Simulation summary

[HSE06] triclinic Li3CuMgBeAl4Se2S8 [P1]: calculated energy band gap = 4.11 eV
[r2SCAN] tetragonal CsLa2Ni4As4O2 [I4/mmm]: shear modulus μ = 31 GPa, elastic modulus = 79 GPa
[r2SCAN] orthorhombic Ta3P4 [Imm2]: ΔE_f = -0.61 eV per atom
[r2SCAN+rVV10] Sr5Bi2Te2 [Cmcm], neutral Te vacancy: ΔM_tot per vacancy = 0.00 Bohr magnetons
[r2SCAN] Ti4VC2N3 [R-3m]: crystallographic density D_x = 5.40 g/cm^3, energy above the lowest-energy combination of other phases = 18 meV/atom, atomisation energy per atom = 6.78 eV per atom, DOS at E_F = 0.32 per eV per atom
[r2SCAN] tetragonal Mg3Pd4P [P4/nmm], (001)-oriented surface: r²SCAN adsorption energy E_ads of molecularly adsorbed H2S = -0.13 eV
[r2SCAN] trigonal NbVC [P3m1]: crystallographic density D_x = 6.90 g/cm^3, energy above the lowest-energy combination of other phases = 74 meV/atom, atomisation energy per atom = 6.75 eV per atom, DOS at E_F = 0.32 per eV per atom
[HSE06] monoclinic Al15Ti8IrO40 [Pm]: volume = 10.2 Å³ per atom
[r2SCAN] tetragonal TiTa3Ni12 [P4/mmm]: volume = 11.9 Å³ per atom
[HSE06] B1 indium(III) nitride: calculated minimum direct band gap = 1.92 eV, bandgap calculated with spin–orbit coupling (SOC) = 1.03 eV [experiment: InN (P63mc): band gap = 0.7 eV (photoluminescence); InN (phase not stated): band gap = 0.7 eV (approximate, revised value)]
[r2SCAN] monoclinic Si9O4N6 [P21], neutral point defect Va_N, N-rich conditions: formation energy E_f = 5.73 eV
[r2SCAN+rVV10] triclinic Be3GeTe5 [P1]: magnetization M = 0.00 μB/atom
[HSE06 with spin-orbit coupling where it matters, averaged at 300 K, over all directions] trigonal SrCu2GeSe2S2 [P3121], carriers: holes: avg. m_h* at the HSE06 level = 0.99 m_e
[the study of a defect in DD-RSH-CAM (in r2SCAN+rVV10's lattice)] realgar (arsenic(II) sulfide), point defect H_i: defect acceptor level above the VBM (DD-RSH-CAM) = 1.98 eV, deepest defect level from the nearest band edge (DD-RSH-CAM) = 1.51 eV, interstitial H donor level below the CBM (DD-RSH-CAM) = 1.51 eV, DD-RSH-CAM defect formation energy of the +1 hydrogen interstitial at the valence band edge (relative to gaseous H2) = -0.17 eV
[r2SCAN+rVV10] monoclinic K28H26O [Cm]: ΔE_f = -0.35 eV per atom
[HSE06] Tl2TeCl6 [Fm-3m]: calculated minimum direct band gap = 3.36 eV, bandgap calculated with spin–orbit coupling (SOC) = 2.99 eV
[r2SCAN+U+rVV10] monoclinic Cu2B2O5 [C2/m], (100)-oriented surface: ionisation energy = 7.01 eV
[r2SCAN+rVV10] hexagonal La3ZnAlS7 [P63]: magnetization M = 0.00 μB/atom
[r2SCAN+rVV10] IrAsSe [R-3]: crystallographic density D_x = 10.90 g/cm^3, energy above the lowest-energy combination of other phases = 62 meV/atom, atomisation energy per atom = 5.02 eV per atom [experiment: IrAsSe (pyrite type, Pa-3): density = 10.97 g/cm³ (298 K, X-ray density)]
[r2SCAN] triclinic CuTcO4 [P-1]: volume = 10.6 Å³ per atom
[r2SCAN] KNaB2Te2O10 [Pna21]: bulk elastic modulus = 115 GPa
[r2SCAN] monoclinic NiPtSi2 [P21/m], (011)-oriented surface, ISPIN = 1: surface energy = 1.46 J/m²
[r2SCAN] monoclinic Tb4Zr2N5 [C2/m]: ΔE_f = -1.76 eV per atom
[an estimate of Ce³⁺'s light (r2SCAN+U ΔSCF and a learned potential's force constants)] monoclinic LiSrCaMg2AlN4 [P2/m]: estimated ΔE_Stokes(Ce³⁺) = 0.21 eV, estimated FWHM of each of the two Ce³⁺ emission bands at 300 K = 194 meV